When LaNiIn2Si (Imm2, No. 44) is calculated with r²SCAN, the calculated band gap Eg is 0.00 eV.
We ran r²SCAN on BaSr2BPO3 (P63mc) (remark: doubtful) and found that its harmonic mean of the directional hole effective masses is 1.114 m_e.
We ran LDA on Cs3RbCu2P2 (Pm) and found that its me* is 0.35 m_e.
We ran PET-OMat-S (machine-learned potential) on BiInO3 (Pna21) (+1.5% biaxial strain in the (010) plane) and found that its cell volume per atom is 14.9 Å^3/atom. Experimentally, unstrained BiInO3 (Pna21) has a volume of 13.99 Å³/atom (diffraction).
When Mg2Hg2TeSe3 (Fmm2) is calculated with mBJ, the me* is 0.17 m_e.
When ordered Mg0.25Cd0.25Zn0.5S (Amm2, No. 38) is calculated with WC, the calculated minimum vertical band gap is 1.735 eV.
When Cd4SnTe5 (R3m, No. 160) (on the lattice of Cd4ZnTe5) is calculated with HSE06, the calculated band gap Eg is 1.20 eV.
We ran SevenNet-l3i5 (machine-learned potential) on SrPtGe3 (Fmm2, No. 42) and found that its cell volume per atom is 21.3 Å^3/atom.
When InAuNiSn (P3m1, No. 156) (+1.5% biaxial strain in the (11-20) plane) is calculated with r²SCAN+rVV10, the cell volume per atom is 19.5 Å^3/atom.
We ran PBEsol on MgAs2 (I4122, No. 98) (remark: doubtful) and found that its static k value is 16.1.
We ran r²SCAN on CsKAuP (Ama2, No. 40) (remark: without LO-TO splitting) and found that its highest optical phonon frequency at Γ is 302 cm⁻¹.
We ran HSE06 on WPd2Ag (P4/mmm, No. 123) (+0.75% biaxial strain in the (001) plane) and found that its density of states N(E) averaged over approximately EF ± 0.2 eV is 0.348 states/eV per atom, its average Fermi velocity is 7.091 10⁵ m/s, its strain energy per atom is 1.723 meV atom⁻¹ and its direction-averaged in-plane stress σip (positive for tension) is 2.444 GPa.
When AgTlTe (Cmcm, No. 63) is calculated with PBEsol, the calculated band gap Eg is 0.23 eV.
We ran SevenNet-l3i5 (machine-learned potential) on tetragonal perovskite potassium niobate (+2% uniaxial strain along [001]) (remark: without LO-TO splitting) and found that its highest optical phonon frequency at Γ is 663 cm⁻¹. Measurements on unstrained KNbO3 (orthorhombic perovskite, Amm2) find a highest zone-centre phonon of 600 cm⁻¹ (ceramic, 300 K, Raman).
We ran r²SCAN on NaSnH (Ama2, No. 40) and found that its cell volume per atom is 21.7 Å^3/atom.
We ran LDA on NaCl2F (P4/mmm, No. 123) and found that its E_f is -1.49 eV/atom.
We ran PBEsol on ScAuO2 (R-3m) and found that its E_f is -2.27 eV/atom.
We ran PBEsol on Ag2HgGeS3Te (Cm, No. 8) (+3% biaxial strain in the (001) plane) and found that its calculated band gap Eg is 0.00 eV.
When HgCd2STe2 (C2) is calculated with r²SCAN (remark: doubtful), the me* is 0.34 m_e.
We ran r²SCAN on Sc3ZnO (P63/m) and found that its lattice parameter a is 6.133 Å, its unit-cell parameter c is 5.135 Å, its density is 4.294 g/cc and its mean nearest-neighbour distance is 2.344 Å.
When V2Pd (Fmmm, No. 69) is calculated with PET-OMat-S (machine-learned potential), the Debye temperature from elastic constants is 359.4 K.
When MnRhPtZn (F-43m) is calculated with HSE06, the E_f is -0.70 eV/atom.
We ran PBEsol on SrMgAgAl2 (Imm2) and found that its density of states N(E) averaged over approximately EF ± 0.2 eV is 0.520 states/eV per atom, its Voigt–Reuss–Hill shear modulus is 26.69 GPa, its Hill-averaged Young's modulus is 68.75 GPa, its direction-averaged Drude plasma frequency is 5.182 eV, its ⟨ρλ⟩ (orientational average) is 13.11 10⁻¹⁶ Ω m² and its Poisson's ratio (Voigt–Reuss–Hill average) is 0.288.
When PbSiO4 (P-421m, No. 113) is calculated with WC (remark: doubtful: the gap is so narrow that the bands may be crossed or inverted), the calculated minimum vertical band gap is 0.124 eV.
We ran r²SCAN on CdTe (cadmium telluride) (P42/mnm, No. 136) and found that its mean κ_lat (T = 300 K) is 1.880 W/m·K, its c-axis lattice thermal conductivity at 300 K is 2.256 W/m·K and its average lattice thermal conductivity of the isotopically pure crystal at 300 K is 1.893 W/m·K. As measured, CdTe (sphalerite, F-43m) has a thermal conductivity of 5.85 W/(m K) (300 K).
We ran PET-OMAD-S (machine-learned potential) on Cd3Hg3Se2TeS3 (Cm, No. 8) and found that its E_f is -0.35 eV/atom.
We ran HISS on NaLuBi2O6 (R3, No. 146) and found that its calculated band gap Eg is 2.12 eV.
We ran SevenNet-l3i5 (machine-learned potential) on PrSF (P4/nmm, No. 129) and found that its E_f is -3.03 eV/atom.
We ran HISS on BaRu2Sb2 (I4/mmm, No. 139) and found that its lowest ω_opt(Γ) (< 0 if imaginary) is 91.68 cm⁻¹.
We ran TASK on Bi2AsN (P4/mmm, No. 123) and found that its density of states N(E) averaged over approximately EF ± 0.2 eV is 0.131 states/eV per atom.
When ZnGaN2 (P-4m2) is calculated with r²SCAN, the density is 5.862 g/cc, the mean nearest-neighbour distance is 1.944 Å, the average distance from Zn to its 4 nearest neighbors is 1.991 Å and the average distance from Ga to its 4 nearest neighbors is 1.929 Å.
We ran PBEsol on TaMo4 (I4/m, No. 87) (+3.6% biaxial strain in the (001) plane, other dimensions held) and found that its lowest ω_opt(Γ) (< 0 if imaginary) is 137.1 cm⁻¹.